We ran DFT-r2SCAN on ordered ZrNbTa2Si0.5Ge1.5 [I4mm] and found that its formation energy from the elements is -0.56 eV atom⁻¹. We ran r2SCAN+rVV10 on Sr2ZnPBi [Cmc2_1] and found that its formation energy from the elements is -0.96 eV atom⁻¹. When a sheet of TaGaOCl4 [C2] (1-layer) is calculated with DFT-PBEsol (remark: doubtful: it includes the strain energy of another functional's geometry), the formation energy from the elements is -1.58 eV atom⁻¹. When K2MgH3F [Immm] is calculated with DFT (LDA) (remark: doubtful: it includes the strain energy of another functional's geometry), the formation energy from the elements is -1.20 eV atom⁻¹. We ran DFT-r2SCAN on ordered Hg0.4Zn0.6Se0.6Te0.4 [R3m] and found that its formation energy from the elements is -0.47 eV atom⁻¹. When ordered Co3Si0.5Ge1.5 [Cm] is calculated with DFT-PBEsol, the formation energy from the elements is -0.21 eV atom⁻¹. We ran PET-OMat-S (machine-learned potential) on ordered Al0.25In0.75P [Cmce] and found that its formation energy from the elements is 0.00 eV atom⁻¹. We ran mBEEF on a sheet of tetragonal H4NBr (1-layer) (remark: doubtful: it includes the strain energy of another functional's geometry) and found that its formation energy from the elements is -0.51 eV atom⁻¹. We ran PET-OMat-S (machine-learned potential) on LaY3Co2In2 [Cm] and found that its formation energy from the elements is -0.30 eV atom⁻¹. We ran MACE-MPA-0 (machine-learned potential) on ordered Cs1.5Rb0.5AgP0.5As0.5 [Pm] and found that its formation energy from the elements is -0.33 eV atom⁻¹. When V2MoGe2 [P4/mbm] is calculated with LAK (remark: doubtful: it includes the strain energy of another functional's geometry), the formation energy from the elements is -0.15 eV atom⁻¹. We ran PET-OMat-S (machine-learned potential) on CuHg2AlTe4 [Pmn2_1] and found that its formation energy from the elements is -0.25 eV atom⁻¹. When CrMoCN [P3m1] is calculated with DFT-PBEsol, the formation energy from the elements is -0.37 eV atom⁻¹. We ran DFT-r2SCAN on CsRbAs3 [Fmmm] and found that its formation energy from the elements is -0.57 eV atom⁻¹. When Co3AgCu3 [P6_3mc] is calculated with DFT-PBEsol, the formation energy from the elements is 0.20 eV atom⁻¹. We ran r2SCAN+rVV10 on Zr4Ru3Rh [Amm2] and found that its formation energy from the elements is -0.64 eV atom⁻¹. We ran r2SCAN+SOC on ζ-Cu10Sn3 [P6_3/m] (remark: doubtful: it includes the strain energy of another functional's geometry) and found that its formation energy from the elements is 0.03 eV atom⁻¹. We ran MACE-MPA-0 (machine-learned potential) on GdCuO3 [Pnma] and found that its formation energy from the elements is -2.15 eV atom⁻¹. We ran DFT-HSE06 on YAlCO [R-3m] and found that its formation energy from the elements is -1.78 eV atom⁻¹. When Cu2Ni4Pd [Cm] is calculated with MACE-MPA-0 (machine-learned potential), the formation energy from the elements is 0.03 eV atom⁻¹. We ran DFT-r2SCAN on ZrTi2N3 [P-62c] and found that its formation energy from the elements is -1.58 eV atom⁻¹. When Ta2Nb2CN3 [P-3m1] is calculated with SevenNet-0 (machine-learned potential), the formation energy from the elements is -0.85 eV atom⁻¹. We ran rev-vdW-DF2 on Ti2SnS6 [P-31m] and found that its formation energy from the elements is -1.08 eV atom⁻¹. We ran DFT-PBEsol on Sn2SbTe4 [Fdd2] and found that its formation energy from the elements is -0.14 eV atom⁻¹. We ran SevenNet-0 (machine-learned potential) on YTiF6 [Fm-3m] and found that its formation energy from the elements is -3.65 eV atom⁻¹. We ran optB86b-vdW on ordered GeSe0.25Te0.75 [P2/c] (remark: doubtful: it includes the strain energy of another functional's geometry) and found that its formation energy from the elements is -0.15 eV atom⁻¹. We ran DFT-PBEsol on LuPO4 [I4_1/a] and found that its formation energy from the elements is -3.00 eV atom⁻¹. In experiments on LuPO4 (I41/amd), the formation enthalpy is -1956 kJ/mol, or -3.378 eV/atom (powder, 298.15 K, oxide-melt solution calorimetry). When Hf2Co2In [P4/mbm] is calculated with r2SCAN+rVV10, the formation energy from the elements is -0.29 eV atom⁻¹. When Sr3Zn6Al3SiGe2 [C2] is calculated with SevenNet-l3i5 (machine-learned potential), the formation energy from the elements is -0.35 eV atom⁻¹. When ThCl4 [I4_1/a] is calculated with DFT-HSE06, the formation energy from the elements is -2.37 eV atom⁻¹. Experimentally, it has a formation enthalpy of -1186.8 kJ/mol (tetragonal, 298 K). We ran DFT-PBEsol on CaCu2Al [R-3m] and found that its formation energy from the elements is -0.24 eV atom⁻¹. We ran PBEsol+D3 on Ba2Au3 [R-3m] (remark: doubtful: it includes the strain energy of another functional's geometry) and found that its formation energy from the elements is -0.55 eV atom⁻¹.